{"compound": "hafnium vanadium platinum selenide (HfVPt2Se8)", "space_group": "#10", "system": "spins alternating (001) planes", "method": "HSE06+D3(BJ)", "calculated E_g [eV]": 0.0}
{"compound": "Cu2CdSiTe4", "space_group": "#39", "method": "PET-OMat-S+D3(BJ) (machine-learned potential)", "v_t (polycrystal) [km s⁻¹]": 1.848, "Debye temperature (elastic) [K]": 204.8}
{"compound": "Hf2NbSi2Ge", "space_group": "#65", "method": "r²SCAN", "density [g/cm3]": 9.305, "average nearest-neighbour interatomic distance [Å]": 2.660, "cell parameter a [Å]": 3.784, "cell length b [Å]": 4.790, "lattice parameter c [Å]": 11.40, "mean Nb-site bond distance (CN = 12) [Å]": 2.895}
{"compound": "Ne", "space_group": "#229", "method": "HSE06+D3", "calculated E_g [eV]": 14.7, "observed": "Ne (fcc, Fm-3m): band gap = 21.7 eV"}
{"compound": "sodium rhodium oxide (Na3RhO4)", "space_group": "#139", "method": "HSE06", "net magnetic moment μ [μB/atom]": 0.3}
{"compound": "Ti-Ta-Al compound TiTa5Al2", "space_group": "#115", "method": "r²SCAN", "DOS within ~0.2 eV of E_F [states/eV per atom]": 1.299}
{"compound": "YSc2Hf3C5N", "space_group": "P1", "method": "optPBE-vdW", "DOS within ~0.4 eV of E_F [states/eV per atom]": 0.394}
{"compound": "BaFeSeO6", "space_group": "C2", "system": "spins parallel", "method": "PBE0", "remark": "doubtful", "calculated E_g [eV]": 4.0}
{"compound": "Ba-In-Pb compound BaIn6Pb2", "space_group": "#123", "method": "r²SCAN", "density [g/cm3]": 7.523, "average nearest-neighbour interatomic distance [Å]": 3.268, "mean Pb-site bond distance (CN = 5) [Å]": 3.169}
{"compound": "Ag5Si", "space_group": "P-62m", "method": "RPA@r²SCAN", "formation enthalpy [eV/atom]": 0.1}
{"compound": "calcium tantalum oxide (Ca2TaO3)", "space_group": "#71", "system": "at 12 GPa", "method": "r²SCAN", "volume [A^3/atom]": 12}
{"compound": "SiGeS4", "space_group": "#82", "system": "-2% biaxial strain in the (100) plane", "method": "GGA-PBEsol", "volume [A^3/atom]": 22}
{"compound": "niobium palladium oxide (Nb3PdO8)", "space_group": "#8", "system": "on the lattice of Nb3NiO8", "method": "HSE06", "DOS within ~0.4 eV of E_F [states/eV per atom]": 0.208}
{"compound": "IrCo5", "space_group": "P-62m", "system": "+3.6% shear strain between [1-100] and [0001]", "method": "r²SCAN", "DOS within ~0.2 eV of E_F [states/eV per atom]": 0.762, "spin polarization around the Fermi energy [%]": -65.31, "max. atomic spin moment m_s [μ_B]": 1.938, "E(ε) − E(0) [meV per atom]": 4.744, "shear stress component [GPa]": 3.548}
{"compound": "cadmium magnesium telluride (Cd5Mg2Te7)", "space_group": "#160", "system": "-2.4% uniaxial strain along [0001], other dimensions held", "method": "r²SCAN", "calculated E_g [eV]": 1.6}
{"compound": "niobium sulfide (NbS2)", "space_group": "#186", "method": "rev-vdW-DF2", "volume [A^3/atom]": 19}
{"compound": "C18H10Cl2O2S2", "space_group": "P-1", "system": "-2.4% uniaxial strain along [100]", "method": "LDA", "calculated E_g [eV]": 1.2, "observed": "unstrained C18H10Cl2O2S2 (P-1): optical gap = 2.08 eV (295 K, optical spectroscopy)"}
{"compound": "Ti3Ir2NiAl2Si", "space_group": "#38", "method": "r²SCAN", "formation enthalpy [eV/atom]": -0.9}
{"compound": "PbTe", "space_group": "Cmcm", "method": "r²SCAN", "G_H [GPa]": 21.60, "VRH Young's modulus [GPa]": 55.19, "energy per atom referenced to the NiAs-type structure [meV per atom]": 1.10, "Hill-averaged Poisson ratio": 0.278, "longitudinal sound velocity v_l (polycrystalline) [km s⁻¹]": 2.992, "v_t (polycrystal) [km s⁻¹]": 1.660, "observed": "PbTe (Fm-3m): shear modulus = 21.1 GPa (300 K, from measured sound speeds, ultrasonic pulse-echo), Poisson's ratio = 0.28 (300 K, ultrasonic pulse-echo); PbTe (NaCl type, Fm-3m): longitudinal speed of sound = 2900 m/s; PbTe (cubic, Fm-3m): Young's modulus = 56 GPa (polycrystal, 293 K); PbTe (rock-salt, Fm-3m): transverse speed of sound = 1610 m/s, or 1.61 km/s (ultrasonic)"}
{"compound": "Mg2Zr2PdAuIn2", "space_group": "#115", "method": "r²SCAN", "volume [A^3/atom]": 20}
{"compound": "Ti-Mo-Ag-Cu compound Ti2Mo2AgCu3", "space_group": "#99", "method": "SCAN", "calculated E_g [eV]": 0.0}
{"compound": "aluminum boride (AlB2)", "space_group": "#191", "system": "+1% uniaxial strain along [11-20]", "method": "r²SCAN+rVV10", "DOS within ~0.2 eV of E_F [states/eV per atom]": 0.116, "E(ε) − E(0) [meV per atom]": 1.607, "σ (uniaxial, tension positive) [GPa]": 5.888}
{"compound": "Ta-W-Mo compound Ta3W6Mo2", "space_group": "#12", "method": "HSE06", "volume [A^3/atom]": 16}
{"compound": "Li4SnS4", "space_group": "I-42m", "method": "HSE06", "calculated smallest valence-to-conduction band gap at the same k-point [eV]": 3.911, "m_h* (harmonic average over directions) [m_e]": 0.836, "observed": "Li4SnS4 (orthorhombic, Pnma): band gap = 3.54 eV"}
{"compound": "Cu7S5SeTe", "space_group": "#160", "method": "WC", "DOS within ~0.4 eV of E_F [states/eV per atom]": 0.764}
{"compound": "Pt-Ni-Al compound PtNiAl2", "space_group": "#225", "method": "GGA-PBEsol", "bulk modulus B_0 [GPa]": 188}
{"compound": "Ca2MgSO6", "space_group": "#225", "method": "GGA-PBEsol", "static ε_r": 20}
{"compound": "Mg-Pd-Pt compound Mg4PdPt2", "space_group": "#166", "method": "GGA-PBEsol", "second-order elastic constant C33 [GPa]": 139.8, "second-order elastic constant C44 [GPa]": 37.18, "Hill-averaged Poisson ratio": 0.323, "longitudinal sound velocity v_l (polycrystalline) [km s⁻¹]": 4.240, "v_t (polycrystal) [km s⁻¹]": 2.169, "Debye temperature (elastic) [K]": 279.6}
{"compound": "CsRbNbCl4Br2", "space_group": "I-4m2", "system": "-1.5% uniaxial strain along [001]", "method": "LDA", "DOS within ~0.2 eV of E_F [states/eV per atom]": 1.155}
{"compound": "BaLi2GeS4", "space_group": "P-421m", "method": "r²SCAN", "formation enthalpy [eV/atom]": -1.0}
{"compound": "CaMgTi4O10", "space_group": "Amm2", "system": "+0.5% uniaxial strain along [001]", "method": "r²SCAN", "volume [A^3/atom]": 14}
{"compound": "yttrium nitride (Y2N3)", "space_group": "#164", "method": "r²SCAN", "formation enthalpy [eV/atom]": -0.6}